{"formula": "OsBe2", "sg": "Fd-3m", "xc": "r²SCAN", "net magnetic moment [μB per atom]": 0.00}
{"formula": "Au2TcBr6", "sg": "I4/m", "xc": "r2SCAN+rVV10", "net magnetic moment [μB per atom]": 0.00}
{"formula": "OsB", "sg": "P6_3/mmc", "xc": "r²SCAN", "net magnetic moment [μB per atom]": 0.00}
{"formula": "W2Os3Be", "sg": "P6_3/mmc", "xc": "r²SCAN", "net magnetic moment [μB per atom]": 0.00}
{"formula": "spinel MnSc2S4", "xc": "r²SCAN", "net magnetic moment [μB per atom]": 0.00}
{"formula": "HfNbGaC", "sg": "R-3m", "xc": "r²SCAN", "net magnetic moment [μB per atom]": 0.00}
{"formula": "γ-P3N5", "xc": "GGA-PBE", "net magnetic moment [μB per atom]": 0.00}
{"formula": "UPSe", "sg": "P4/nmm", "xc": "r²SCAN", "net magnetic moment [μB per atom]": 0.67, "observed": "UPSe (I4/mmm): saturation moment per atom = 0.3433 μB (5 K, spontaneous moment from easy-axis magnetisation)"}